First-principles data

calcium iron carbide CaFeC [#129], (101) facet, 12.6 Å film by DFT (PBEsol) -> E_surf 1.51 J/m²
SrIr2In9 [P6/mmm], neutral In-on-Ir antisite, 36-atom cell by r2SCAN meta-GGA -> DOS within ~0.4 eV of E_F 0.322 states/eV per atom
Ta₅Nb₂ intermetallic [#139], (101) facet, 9.7 Å film by r2SCAN+SOC (remark: doubtful: it includes the strain energy of another functional's geometry) -> E_surf 2.71 J/m²
NiCuIn₄ intermetallic [#123], (101) facet, 14.3 Å film by r2SCAN meta-GGA -> workfunction 4.15 eV
Y6As5Bi [C2/m] by r2SCAN meta-GGA -> a-axis length 7.244 Å, b-axis length 12.54 Å, lattice parameter c 7.234 Å
Fe₃Pt₂ intermetallic, (001) surface slab, about 9 Å thick ({100} on the underlying cubic axes), with Ru for the outermost Fe by DFT (PBEsol) -> net magnetic moment μ 0.68 μB per atom
Ge1 S1 Se7 Sn3 [#8] by HISS -> m_e* 0.40 mₑ
ZrTe [P4/nmm] by vdW-DF3-opt2 -> V/N 24.7 Å³ per atom; vs expt.: ZrTe (P-6m2): volume 23.68 Å³/atom (diffraction)
Ge1 Pt4 Si3 Ta4 [#8] by r2SCAN meta-GGA -> ΔE_f -0.50 eV atom⁻¹
Al1 As1 Ga2 Sb2 [#3], P atom occupying a Sb lattice site (site 3 of 3), 1 in 8 by mBJ -> calculated widest gap in the density of states around E_F 1.124 eV, calculated energy gap between occupied and unoccupied states 1.124 eV
uranium iron boride UFe₂B₆ [#71] by r2SCAN meta-GGA -> DOS within ~0.4 eV of E_F 0.531 states/eV per atom, electron spin polarization in an energy window around E_F 32.36 %, maximum site-projected spin moment 1.747 Bohr magnetons
titanium vanadium oxide Ti₂VO₆ [#58], (010) facet, 9.9 Å film by r2SCAN meta-GGA -> net magnetic moment μ 0.11 μB per atom
Nb₂W₂Mo₃ intermetallic [#12], (100) facet, 5.0 Å film by r2SCAN+SOC (remark: doubtful: it includes the strain energy of another functional's geometry) -> E_surf 3.26 J/m²
Cd2 P3 Sb1 Sn2 [#5], Si atom occupying a P lattice site (site 2 of 2), 1 in 12 by HSE06 hybrid DFT -> calculated widest gap in the density of states around E_F 0.543 eV, calculated energy gap between occupied and unoccupied states 0.000 eV
Ag3 Br1 I2 [#44], (010) facet, 6.7 Å film by DFT (PBEsol) -> ionization energy 5.71 eV
La2NiCuO6 [R-3], (11-20) surface, 10.9 Å film by r2SCAN meta-GGA -> DOS within ~0.2 eV of E_F 0.242 states/eV per atom